Calculated properties

At the HSE06 hybrid DFT level, Sr3CoNbO7 (Aea2) shows a V/N of 13.4 Å3/atom.
Experiment gives Ni2TiGa (Fm-3m) a volume of 12.71 Å³/atom (diffraction). At the r2SCAN meta-GGA level, Heusler Ni2TiGa shows a V/N of 12.4 Å3/atom.
At the r2SCAN meta-GGA level, Sc6VO12 (R-3) shows a V/N of 11.0 Å3/atom.
According to r2SCAN meta-GGA, NaMgHf3Zr (P-3m1) has a V/N of 24.0 Å3/atom.
According to r2SCAN meta-GGA, K2Cu2Ni3AlO12 (C2/m) has a V/N of 13.2 Å3/atom.
At the optB86b-vdW level, Zr2TeI2 (R-3m) shows a V/N of 27.9 Å3/atom.
According to r2SCAN+U, Sr12Fe7WO28 (P4mm) has a V/N of 12.8 Å3/atom.
At the r2SCAN meta-GGA level, BaMn3Co8Si3P2 (P4/mmm) shows a V/N of 13.1 Å3/atom.